DFT results

Within PBE, Ni₃Pt [Pm3̄m, cubic] (on the lattice of Ni3Fe) is found to have a magnetic moment of 0.50 μB/atom. When unstrained Ni3Pt (Cu3Au type (L1_2), ordered, Pm-3m) is measured, the saturation moment per atom is 0.38 μB (annealed, ordered; extrapolated to 0 K).
CrRu₄NbN₆ [P3̄m1, trigonal] was studied in optB86b-vdW, where its magnetic moment equals 0.10 μB/atom.
BaFeO3 [Pm-3m] (spins ferromagnetic) was studied in PBEsol, where its magnetic moment equals 0.71 μB/atom. In the lab, BaFeO3 (cubic perovskite, Pm-3m) shows a saturation moment per atom of 0.7 μB (powder, in a saturating field, magnetisation).
CdCoO₂ [P4̄m2, tetragonal] (+0.5% uniaxial strain along [110]) was studied in PBEsol, where its magnetic moment equals 0.00 μB/atom.